Calculations on Mg/Si co-substituted wurtzite GaN with cation-site fractions of 8.33% Mg and 8.33% Si (stress-free, Ga₄₀Mg₄Si₄N₄₈ SQS supercell, one configuration) with GGA-PBEsol (remark: not checked against measurements) yield an a-axis length of 3.176 Å and a cell length c of 5.172 Å. With HSE, we obtain for Ca/Si co-substituted wurtzite AlN with cation-site fractions of 25% Ca and 25% Si (stress-free, Al₂₄Ca₁₂Si₁₂N₄₈ SQS supercell, one configuration) (remark: not checked against measurements) an a-axis length of 3.241 Å and a cell length c of 5.074 Å. Calculations on TiO₂:Zn,Ta (rutile, 1 Zn_Ti + 2 Ta_Ti in 8 f.u.) (energetically preferred among the configurations studied, free of stress, space group No. 44 (Imm2), a ≤ b (ideal rutile host axes)) with r2SCAN+rVV10 (remark: not checked against measurements) yield a unit-cell dimension a of 4.639 Å, a length of lattice vector b of 4.639 Å, a unit-cell dimension c of 2.994 Å, a V_cell/Z of 32.21 Å3 and a maximum lattice angle deviation from 90° of 0.3 deg. Calculations on zinc blende GaN with Ca on 25% of the cation sites and Zr on 25% of the cation sites (stress-free, one quasi-random Ga24Ca12Zr12N48 cell) with DFT-LDA (remark: not checked against measurements) yield an a-axis length of 4.751 Å. With DFT-LDA, we obtain for Pca2₁ HfO₂ with 3.12% Sr on cation sites, compensated by vacancies on 1.56% of O sites ((111) growth plane, -3% biaxial strain, disorder represented by a single quasi-random Hf₃₁SrO₆₃ supercell) (remark: not checked against measurements) an a-axis length of 5.128 Å, a unit-cell dimension along the b axis of 4.930 Å and a cell length c of 4.969 Å. Calculations on polar orthorhombic (Pca21) HfO2 with La on 6.25% of the cation sites and compensating vacancies on 1.56% of the O sites ((001) film at +3% biaxial strain, one quasi-random Hf30La2O63 cell) with r2SCAN+rVV10 (remark: not checked against measurements) yield an a-axis length of 5.421 Å, a unit-cell dimension along the b axis of 5.195 Å and a cell length c of 5.013 Å. Calculations on TiO₂ (rutile, 12 f.u.) with Ga-for-Ti substitution (×3) and interstitial Ga (×1) (space group P1, lowest-energy configuration sampled, fully relaxed at zero pressure, a ≤ b in the parent rutile frame) with GGA-PBEsol (remark: not checked against measurements; the rutile cell can't hold a distortion that may lower it) yield a unit-cell dimension a of 4.609 Å, a length of lattice vector b of 4.721 Å, a unit-cell dimension c of 2.937 Å, a V_cell/Z of 31.95 Å3 and a maximum lattice angle deviation from 90° of 0.1 deg. With DFT-LDA, we obtain for polar orthorhombic (Pca21) Hf0.5Zr0.5O2 with Sc on 6.25% of the cation sites and compensating vacancies on 1.56% of the O sites ((001) film at -3% biaxial strain, one quasi-random Hf15Zr15Sc2O63 cell) (remark: not checked against measurements) an a-axis length of 5.031 Å, a unit-cell dimension along the b axis of 4.846 Å and a cell length c of 5.136 Å. With DFT-LDA, we obtain for perovskite SrTiO3 with 3 Ca for Sr in 8 formula units (one quasi-random cell, stress-free, space group Pm, pseudocubic axes a ≤ b ≤ c) (remark: not checked against measurements) a unit-cell dimension a of 3.817 Å, a length of lattice vector b of 3.829 Å, a unit-cell dimension c of 3.833 Å and a V_cell/Z of 56.02 Å3. With r²SCAN, we obtain for wurtzite Al₀.₇₅Sc₀.₂₅N:Hf with 6.25% cation-site substitution and 2.08% of cation sites vacant for charge compensation ((0001) growth plane, +2% biaxial strain, disorder represented by a single quasi-random Al₃₂Sc₁₂Hf₃N₄₈ supercell) (remark: not checked against measurements) an a-axis length of 3.342 Å and a cell length c of 4.823 Å. Calculations on rutile TiO₂ with 2 Al_Ti and 1 V_O per 8-f.u. cell (lowest-energy config. found, (110) film, ε_biaxial = 0%, SG Cm, ideal rutile axes a ≤ b) with DFT-LDA (remark: not checked against measurements) yield a unit-cell dimension a of 4.504 Å, a length of lattice vector b of 4.504 Å, a unit-cell dimension c of 2.927 Å, a V_cell/Z of 29.69 Å3 and a maximum lattice angle deviation from 90° of 1.7 deg. With r²SCAN, we obtain for Sr2PbGe2 [Cmmm] (axes a < c < b) a unit cell dimension a of 4.027 Å, a length of lattice vector b of 15.387 Å and a cell length c of 4.687 Å. As measured, it has a = 4.024, b = 15.423, c = 4.633 Å (single crystal, single-crystal XRD, on the paper's own axes). With r2SCAN+rVV10, we obtain for Pca2₁ ZrO₂ with 3.12% Mn on cation sites, compensated by vacancies on 1.56% of O sites (stress-free, Zr₃₁MnO₆₃ SQS supercell, one configuration) (remark: not checked against measurements) an a-axis length of 5.265 Å, a unit-cell dimension along the b axis of 5.058 Å and a cell length c of 5.095 Å. With GGA-PBEsol, we obtain for TiO₂ (anatase, 16 f.u.) with Ti partially replaced by 2 Al and 1 Mo (lowest-energy configuration found, relaxed to zero stress, space group P-4m2, parent anatase axes with a ≤ b) (remark: not checked against measurements) a unit-cell dimension a of 3.757 Å, a length of lattice vector b of 3.757 Å, a unit-cell dimension c of 9.534 Å and a V_cell/Z of 33.64 Å3. With GGA-PBEsol, we obtain for perovskite SrTiO3 with 2 Na for Sr and 1 O vacancy in 4 formula units (lowest arrangement found, stress-free, space group Cm, pseudocubic axes a ≤ b ≤ c) (remark: not checked against measurements) a unit-cell dimension a of 3.726 Å, a length of lattice vector b of 3.925 Å, a unit-cell dimension c of 4.033 Å, a V_cell/Z of 58.92 Å3, an average M–X–M angle between connected octahedra of 157.2 deg and a maximum lattice angle deviation from 90° of 2.7 deg. With r2SCAN+rVV10, we obtain for tin-alloyed rutile TiO₂ containing 1 Sn in place of Ti per 8 formula units ((001) film, 0% biaxial strain, space group C2/m, ideal rutile axes with a ≤ b) (remark: not checked against measurements) a unit-cell dimension a of 4.610 Å, a length of lattice vector b of 4.610 Å, a unit-cell dimension c of 2.983 Å, a V_cell/Z of 31.69 Å3 and a maximum lattice angle deviation from 90° of 0.1 deg. With r²SCAN, we obtain for V3S [I-42m] a unit cell dimension a of 9.392 Å and a cell length c of 4.529 Å. Measurements on V3S (I-42m) find a = 9.47, c = 4.589 Å (α (high-temperature), tI32). With DFT-LDA, we obtain for planar-constrained hexagonal h-GaN with 8.33% of the cations replaced by Ca and 8.33% by Ti (stress-free, Ga₄₀Ca₄Ti₄N₄₈ SQS supercell, one configuration) (remark: not checked against measurements) an a-axis length of 3.356 Å and a cell length c of 4.573 Å. Calculations on Sb-substituted wurtzite GaN (25% cation-site substitution) (stress-free, Ga₃₆Sb₁₂N₄₈ SQS supercell, one configuration) with GGA-PBEsol (remark: not checked against measurements) yield an a-axis length of 3.312 Å and a cell length c of 5.312 Å. Calculations on La-substituted wurtzite Al₀.₇₅Sc₀.₂₅N (16.7% cation-site substitution) ((0001) growth plane, +1% biaxial strain, disorder represented by a single quasi-random Al₂₈Sc₁₂La₈N₄₈ supercell) with DFT-LDA (remark: not checked against measurements) yield an a-axis length of 3.373 Å and a cell length c of 5.071 Å. Calculations on polar orthorhombic (Pca21) Hf₀.₅Zr₀.₅O₂ with Sn on 6.25% of the cation sites ((001) growth plane, 0% biaxial strain, disorder represented by a single quasi-random Hf₁₅Zr₁₅Sn₂O₆₄ supercell) with GGA-PBEsol (remark: not checked against measurements) yield an a-axis length of 5.248 Å, a unit-cell dimension along the b axis of 5.033 Å and a cell length c of 5.059 Å. With r²SCAN, we obtain for Ca/Ti co-substituted wurtzite AlN with cation-site fractions of 16.7% Ca and 16.7% Ti ((0001) growth plane, -2% biaxial strain, disorder represented by a single quasi-random Al₃₂Ca₈Ti₈N₄₈ supercell) (remark: not checked against measurements) an a-axis length of 3.189 Å and a cell length c of 5.201 Å. Calculations on a coherent, periodic multilayer of rock-salt-type MgO and BeO with layers parallel to (110) (3 and 1 cation planes in turn, stress-free, space group Pm, pseudocubic axes a ≤ b) with GGA-PBEsol (remark: not checked against measurements) yield a unit-cell dimension a of 4.136 Å, a length of lattice vector b of 4.136 Å, a unit-cell dimension c of 4.266 Å, a V_cell/Z of 18.23 Å3 and a maximum lattice angle deviation from 90° of 1.5 deg. Calculations on Y-substituted wurtzite Al₀.₈₃Sc₀.₁₇N (12.5% cation-site substitution) (stress-free, Al₃₄Sc₈Y₆N₄₈ SQS supercell, one configuration) with GGA-PBEsol (remark: not checked against measurements) yield an a-axis length of 3.284 Å and a cell length c of 5.032 Å.